{"compound": "Cu2 Hg1 Se4 Si1", "space_group": "I-42m, #121", "system": "-4.5% biaxial strain in the (001) plane, other dimensions held", "method": "DFT (r2SCAN)", "remark": "without LO-TO splitting", "highest-frequency Γ mode without LO–TO splitting [1/cm]": 459}
{"compound": "Bi3 Br2 Ca6 I1", "space_group": "C2/m, #12", "method": "DFT-PBEsol", "transverse elastic wave velocity in the polycrystal [km/s]": 1.667, "elastic-constant Debye temperature T_D [K]": 173.1}
{"compound": "O1 Se3 Si2", "space_group": "C2, #5", "method": "rSCAN", "remark": "doubtful: it includes the strain energy of another functional's geometry", "alloy formation enthalpy from the I-42d parent compounds SiO2 and SiSe2 [meV atom⁻¹]": 111.4}
{"compound": "Co2 Fe2 Mn1 Sc1", "space_group": "Imm2, #44", "method": "DFT-PBEsol", "magnetization M [μB/atom]": 1.66}
{"compound": "C1 Mo4 N4 Ta1", "space_group": "P3m1, #156", "method": "AM05", "remark": "doubtful: it includes the strain energy of another functional's geometry", "formation energy from the elements [eV per atom]": -0.57}
{"compound": "C4 Cr1 Nb3", "space_group": "Pm-3m, #221", "system": "+2% biaxial strain in the (001) plane", "method": "hybrid DFT (HSE06)", "magnetization M [μB/atom]": 0.30}
{"compound": "As2 S1 Sc3", "space_group": "P-3m1, #164", "system": "+3.6% biaxial strain in the (0001) plane", "method": "DFT (r2SCAN)", "lowest Γ-point phonon frequency excluding acoustic modes (imaginary reported as negative) [1/cm]": 109.3}
{"compound": "Mn1 Te1", "space_group": "Cmc2_1, #36", "method": "SevenNet-0+D3(BJ) (machine-learned potential)", "remark": "doubtful", "atomic volume [A^3/atom]": 31.0, "expt.": "Mn1 Te1 (P63/mmc): volume 25.25 Å³/atom (diffraction)"}
{"compound": "TaW3C2N2", "space_group": "P3m1", "method": "PET-OMAD-S (machine-learned potential)", "G_H [GPa]": 218.2, "Young's modulus (Voigt–Reuss–Hill average) [GPa]": 544.2, "elastic constant C11 [GPa]": 577.0, "elastic constant C12 [GPa]": 222.7, "elastic constant C13 [GPa]": 229.1, "elastic constant C33 [GPa]": 731.4}
{"compound": "As1 Ca2 Cl1 Mg2 S2", "space_group": "Imm2, #44", "method": "vdW-DF3-opt1", "remark": "doubtful", "conduction-band effective mass [m₀]": 0.25}
{"compound": "Hf1 La2 N2 O4 Zr1", "space_group": "C2, #5", "method": "vdW-DF-cx", "conduction-band effective mass [m₀]": 0.62}
{"compound": "Rh1 Ta2", "space_group": "I4/mcm, #140", "method": "HSEsol", "N(E) within ~0.2 eV of E_F [states/eV per atom]": 0.599}
{"compound": "Ca2 O6 Sr1 Te1", "space_group": "R-3, #148", "method": "DFT (r2SCAN)", "atomic volume [A^3/atom]": 14.3}
{"compound": "Cs2 I2 K1 Na1 O1", "space_group": "Immm, #71", "system": "-1.2% biaxial strain in the (001) plane", "method": "DFT-PBEsol", "remark": "without LO-TO splitting", "highest-frequency Γ mode without LO–TO splitting [1/cm]": 263}
{"compound": "As2S3", "space_group": "Pnma", "method": "HSE06+D3(BJ)", "theoretical bandgap [eV]": 1.79, "expt.": "As2S3 (amorphous): optical gap 2.39 eV (298 K, approximate)"}
{"compound": "C2 Mo1 N4 Nb4 W1", "space_group": "Cm, #8", "method": "DFT (LDA)", "formation energy from the elements [eV per atom]": -1.12}
{"compound": "Cu2 S1 Si1 Te3 Zn1", "space_group": "Cm, #8", "method": "PET-MAD-S 1.6 (machine-learned potential)", "bulk modulus B [GPa]": 60}
{"compound": "Si6 Ta1 V1 Zr1", "space_group": "P2, #3", "method": "DFT-PBEsol", "N(E) within ~0.2 eV of E_F [states/eV per atom]": 0.269, "G_H [GPa]": 133.8, "Young's modulus (Voigt–Reuss–Hill average) [GPa]": 318.5, "Poisson's ratio ν_H in the Hill approximation": 0.190, "longitudinal sound speed in the polycrystalline material [km/s]": 7.435, "transverse elastic wave velocity in the polycrystal [km/s]": 4.599}
{"compound": "Ge2Si", "space_group": "P-3m1", "system": "+1.5% biaxial strain in the (0001) plane", "method": "Tersoff (force field)", "strain energy per atom [meV atom⁻¹]": 5.797, "average in-plane normal stress (+ tensile, − compressive) [GPa]": 2.786}
{"compound": "chalcopyrite-type ZnSiP2", "method": "DFT-PBEsol", "remark": "doubtful", "average electronic part of the relative permittivity": 10.83, "directionally averaged long-wavelength refractive index": 3.291, "expt.": "electronic permittivity 9.26 (in the basal plane, 300 K, infrared reflectivity), refractive index 3.31 (at 600 nm, in the basal plane, 300 K)"}
{"compound": "MgAuZn2Se4", "space_group": "I-42m", "system": "+2.4% biaxial strain in the (001) plane", "method": "DFT (r2SCAN)", "lattice parameter a [Å]": 5.765, "unit-cell parameter c [Å]": 11.85, "ρ [g cm⁻³]": 5.631, "mean nearest-neighbour (NN) spacing [Å]": 2.492, "min. Zn–1NN distance [Å]": 2.462, "maximum first-shell Zn–neighbour separation r_max [Å]": 2.462}
{"compound": "Ge1 S3 Se3 Zr2", "space_group": "P3m1, #156", "system": "+1.5% biaxial strain in the (10-10) plane, other dimensions held", "method": "hybrid DFT (HSE06)", "theoretical minimum direct energy gap [eV]": 1.369}
{"compound": "Ag1 Pd2 W1", "space_group": "P4/mmm, #123", "system": "+1.5% biaxial strain in the (001) plane, other dimensions held", "method": "DFT-PBEsol", "remark": "without LO-TO splitting", "highest-frequency Γ mode without LO–TO splitting [1/cm]": 204}
{"compound": "Ag1 Al2 I1 Te3", "space_group": "Cm, #8", "method": "DFT (LDA)", "remark": "doubtful: it includes the strain energy of another functional's geometry", "formation energy from the elements [eV per atom]": -0.42}